Au2AsPSe8 in P1, #1 was studied in MVS, where its calculated minimum direct energy gap equals 1.127 eV.
Mo2RuCu in Fm-3m, #225 was studied in r²SCAN, where its mass per unit volume equals 10.35 g cm⁻³, its average nearest-neighbor distance equals 2.649 Å, its a-axis length equals 6.117 Å and its average Mo-site bond length (8 nearest neighbors) equals 2.649 Å.
Zr2S3Se in Pm, #6 was studied in r2SCAN+rVV10, where its formation energy per atom equals -1.6 eV per atom.
Lu2NiZn in Amm2, #38 was studied in HSE06 (remark: without LO-TO splitting), where its highest phonon wavenumber at q = 0 (without LO–TO splitting) equals 179 cm-1.
2H-niobium disulfide (uniaxially strained by +2% along [11-20]) was studied in r2SCAN+D3(BJ), where its a-axis length equals 3.332 Å, its length of lattice vector c equals 11.92 Å, its mass per unit volume equals 4.491 g cm⁻³, its average nearest-neighbor distance equals 2.467 Å, its shortest Nb–X distance (X in the first shell) equals 2.467 Å and its largest Nb–ligand distance in the first coordination shell equals 2.483 Å. In the lab, unstrained NbS2 (P63/mmc) shows a = 3.33, c = 11.95 Å (X-ray diffraction). In the lab, unstrained NbS2 (hexagonal, P63/mmc) shows a density of 4.41 g/cm³.
ZnPt2In in Pmm2, #25 (keeping the MgPt2In lattice) was studied in BEEF-vdW, where its DOS near EF (about ±0.2 eV) equals 0.322 states/eV per atom and its average Fermi velocity equals 9.488 10⁵ m/s.
Ti3NbAl4 in C2, #5 was studied in PBEsol, where its bulk modulus B equals 125 GPa.
Within WC, Fe2Co3Ge in P-3m1, #164 (uniaxially strained by -1% along [0001]) is found to have a DOS near EF (about ±0.2 eV) of 0.900 states/eV per atom, a DOS spin polarization near EF of -60.68 % and a highest spin magnetic moment among all atomic sites of 2.779 Bohr magnetons.
Al5Bi3Se3 in Pmm2, #25 was studied in PET-MAD-S 1.6 (machine-learned potential), where its formation energy per atom equals -0.4 eV per atom.
Cs2LiScCl6 in Fm-3m (at 1 GPa) was studied in r²SCAN, where its lowest q = 0 optical phonon frequency ν_opt (minus sign if imaginary) equals 60.35 cm-1, its ε∞ (isotropic average) equals 3.043, its zero-frequency electronic refractive index (directional average) equals 1.745 and its signed birefringence (nε − nω) equals 0.000.
Al3P2As in I-4m2 (+3% biaxial strain in the (001) plane) was studied in PBEsol, where its atomic volume equals 22 Å³/atom.
In3Al2As5 in R3m, #160 (uniaxially strained by +1.5% along [0001]) was studied in evGW0@r2SCAN, where its calculated minimum direct energy gap equals 0.965 eV.
Zr3N in P6322, #182 was studied in HSE06 (remark: without LO-TO splitting), where its highest phonon wavenumber at q = 0 (without LO–TO splitting) equals 505 cm-1.
SrAg2Al2 in I4/mmm, #139 was studied in PBEsol, where its atomic volume equals 22 Å³/atom.
BaY2S2Se2 in Cccm, #66 was studied in r²SCAN, where its formation energy per atom equals -2.2 eV per atom.
Within optPBE-vdW, CrSe2 in Cmcm is found to have an atomic volume of 20 Å³/atom.